At the rVV10 level, PtNO$_2$F$_6$ (No. 65) shows a volume per atom of 13 Å³/atom.

At the DFT (PBEsol) level, MgCd$_2$Zn (No. 225) shows a volume per atom of 19 Å³/atom.

As measured, LiPtAl2 (Fm-3m) has a volume of 13.44 Å³/atom (diffraction). At the r2SCAN+rVV10 level, LiPtAl2 (Fm-3m) shows a volume per atom of 14 Å³/atom.

In the lab, LiLa2RuO6 (P21/c) shows a volume of 12.20 Å³/atom (diffraction). According to DFT (r2SCAN), double perovskite LiLa$_2$RuO$_6$ (remark: not the ground state) has a volume per atom of 12 Å³/atom.

According to DFT (r2SCAN), Nb2AsP (Pc) has a volume per atom of 17 Å³/atom.

At the rVV10 level, ReNb2ZrS8 (P3m1) (biaxial ε∥ = +0.8%, (0001) plane) shows a volume per atom of 21 Å³/atom.

According to DFT (r2SCAN), Bi$_2$RuAlO$_6$ (No. 148) has a volume per atom of 12 Å³/atom.

At the hybrid DFT (HSE06) level, ZrW$_2$MoSi$_8$ (No. 47) shows a volume per atom of 14 Å³/atom.

According to PET-OMAD-S (machine-learned potential), SrCa$_2$Ga$_4$ (No. 71) ((001)-plane biaxial strain: +3.6%) has a volume per atom of 27 Å³/atom.

At the DFT (PBEsol) level, CsNaMg$_2$Sb$_2$ (No. 99) shows a volume per atom of 33 Å³/atom.

According to hybrid DFT (HSE06), Na$_3$Ag$_3$As$_2$ (No. 166) has a volume per atom of 24 Å³/atom.

At the PET-MAD-S 1.6 (machine-learned potential) level, GaAlBi$_2$ (No. 122) shows a volume per atom of 32 Å³/atom.

According to SevenNet-l3i5 (machine-learned potential), Cd$_4$ZnS$_5$ (No. 119) has a volume per atom of 25 Å³/atom.

At the PBEsol+D3(BJ) level, Au$_2$CdSnS$_4$ (No. 121) shows a volume per atom of 23 Å³/atom.

According to PBEsol+D3, KRbTl$_2$O$_2$ (No. 8) ((010)-plane biaxial strain: -2.4%) has a volume per atom of 23 Å³/atom.

Experiment gives Ba5P4 (Pnma) a volume of 32.10 Å³/atom (diffraction). At the DFT (PBEsol) level, Ba5P4 (Cmce) shows a volume per atom of 31 Å³/atom.